Q: What does GAM give for MnVCo6In4 (space group C2/m, no. 12) (remark: doubtful)?
A: The near-Fermi-level density of states (DOS, window half-width ≈ 0.4 eV) is 1.109 states/eV per atom, the electron spin polarization in an energy window around E_F is -52.98 % and the largest atomic spin magnetic moment is 3.699 Bohr magnetons.

Task: estimate the SevenNet-0 (machine-learned potential) result for LaNiO2 (space group P4/mmm) (-1% biaxial strain in the (100) plane).
Answer: strain energy 2.074 meV atom⁻¹ and half-trace of the in-plane stress tensor (compression negative) -2.509 GPa

Task: estimate the WC result for MnHfF6 (space group R-3, no. 148).
Answer: net magnetization 0.62 μB per atom

Task: estimate the BEEF-vdW result for TiTaS (space group P4/nmm).
Answer: near-Fermi-level density of states (DOS, window half-width ≈ 0.4 eV) 0.575 states/eV per atom

Q: What does OFR2 give for ScZrRu2 (space group P4/mmm, no. 123)?
A: The calculated energy gap is 0.00 eV.

Q: What does PBEsol+DMFT give for TiZn2Sb (space group I-4m2, no. 119) (same cell size and shape as ZrZn2Sb)?
A: The long-time d-shell moment in the paramagnet (maximum over sites) is 0.316 Bohr magnetons, the largest equal-time local magnetic moment of any d shell is 1.783 Bohr magnetons and the mass enhancement m*/m is 1.280.

Q: What does OFR2 give for NiSn (space group P63/mmc, no. 194)?
A: The near-Fermi-level density of states (DOS, window half-width ≈ 0.2 eV) is 0.513 states/eV per atom and the average v_F is 7.099 10⁵ m/s.

Q: What does r2SCAN give for Al5N4P (space group Imm2, no. 44)?
A: The volume is 12.0 Å³/atom.

Q: What does r2SCAN give for LZC (Li2ZrCl6) (space group R-3, no. 148) (remark: doubtful: it includes the strain energy of another functional's geometry)?
A: The E_f is -2.12 eV per atom.

Task: estimate the HSE06+D3 result for GaBr2I (space group C2/m) (at 1 GPa).
Answer: lowest ω_opt(Γ) (< 0 if imaginary) 20.42 1/cm

Task: estimate the QSGW result for lonsdaleite silicon (-2% (11-20) biaxial strain).
Answer: calculated energy gap 0.53 eV
Experiment gives unstrained Si (4-layer polytype, P63/mmc) a band gap of 1.2 eV (optical transmission).

Q: What does DD-r2SCANH give for K2Ca2BiAs (space group P4mm, no. 99) (biaxially strained by +1.5% in the (001) plane, cell otherwise fixed)?
A: The calculated direct band gap is 2.163 eV.

Q: What does GFN1-xTB (tight binding) give for 4H-silicon carbide (-1% (11-20) biaxial strain)?
A: The strain energy is 3.255 meV atom⁻¹ and the half-trace of the in-plane stress tensor (compression negative) is -4.659 GPa.

Task: estimate the HISS result for FePt2Ni (space group C2/m) (remark: doubtful: it relaxed to a cell whose proportions differ from the given one's by over 8%).
Answer: near-Fermi-level density of states (DOS, window half-width ≈ 0.4 eV) 0.217 states/eV per atom, electron spin polarization in an energy window around E_F -19.22 % and largest atomic spin magnetic moment 3.551 Bohr magnetons

Q: What does r2SCAN give for Cs3KAg2P2 (space group Pm, no. 6)?
A: The E_f is -0.41 eV per atom.

Q: What does HISS give for SrCaZnTe3 (space group Cmcm)?
A: The volume is 32.2 Å³/atom.

Q: What does PBEsol give for titanium orthosilicate (TiSiO4) (space group Cmmm, no. 65) (under +4.5% shear between [010] and [001])?
A: The lowest ω_opt(Γ) (< 0 if imaginary) is 86.97 1/cm, the average lattice thermal conductivity at 300 K is 23.20 W/m-K and the average κ_L at 300 K (isotopically pure) is 23.36 W/m-K.

Q: What does PBEsol give for MgB2Se4 (space group I4/m, no. 87)?
A: The volume is 19.8 Å³/atom.

Task: estimate the PET-OMat-S (machine-learned potential) result for TlSrSCl (space group R3m, no. 160) (remark: without LO-TO splitting).
Answer: highest optical phonon frequency at Γ 217 1/cm

Q: What does r2SCAN+D3(BJ) give for KMgZnBO3Br2 (space group R3) (remark: doubtful: it includes the strain energy of another functional's geometry)?
A: The formation energy referenced to the R32 phases of KZn2BO3Br2 and KMg2BO3Br2 is -1.355 meV atom⁻¹.

Task: estimate the r2SCAN result for YInSc2Al2N6 (space group Cm, no. 8) (remark: without LO-TO splitting).
Answer: highest optical phonon frequency at Γ 689 1/cm

Q: What does PBEsol+U give for Cd6S5Se (space group Pmm2, no. 25)?
A: The volume is 25.3 Å³/atom.

Q: What does optB88-vdW give for chalcostibite copper antimony disulfide?
A: The volume is 21.6 Å³/atom.
Experimentally, it has a volume of 20.70 Å³/atom (diffraction).

Task: estimate the HISS result for CaLaGa4 (space group Imm2, no. 44) (remark: without LO-TO splitting).
Answer: highest optical phonon frequency at Γ 214 1/cm

Q: What does r2SCAN give for orthorhombic perovskite lanthanum yttrium oxide (-1.2% (001) biaxial strain)?
A: The longest Y–neighbour distance in the first coordination sphere is 2.270 Å and the lattice strain Δd/d_0 of the (001) planes is 1.042 %.

Task: estimate the r2SCAN result for Ca2PF (space group Pmmn, no. 59) (+2% (001) biaxial strain).
Answer: lowest ω_opt(Γ) (< 0 if imaginary) 91.94 1/cm

Q: What does MACE-MPA-0 (machine-learned potential) give for GeSi3 (space group Pmmn, no. 59) (-1.5% (001) biaxial strain)?
A: The volume is 20.7 Å³/atom.

Task: estimate the r2SCAN result for MgTaPt2 (space group P4/mmm, no. 123).
Answer: phonon resistivity ρ_ph perpendicular to c at T = 300 K 11.21 micro-ohm cm, ρ_c (phonon-limited, 300 K) 7.436 micro-ohm cm, electron-phonon mass enhancement parameter λ 0.282 and electronic mean free path at T = 300 K 17.00 nm

Task: estimate the PBEsol result for LaZr2Ir2 (space group I4/mmm, no. 139) (under an applied pressure of 1 GPa).
Answer: volume 22.1 Å³/atom

Task: estimate the r2SCAN result for InSn (space group P4/mmm, no. 123) (under an applied pressure of 2 GPa).
Answer: volume 25.9 Å³/atom

Task: estimate the WC result for MgZnSe2 (space group P3m1, no. 156) ([0001] axis strained uniaxially by -3%).
Answer: volume 24.7 Å³/atom

Task: estimate the PBEsol result for K3AgC4N4 (space group R3c).
Answer: G_H 4.81 GPa, Young's modulus (Voigt–Reuss–Hill average) 12.98 GPa, c11 18.75 GPa, c12 8.76 GPa and c13 12.29 GPa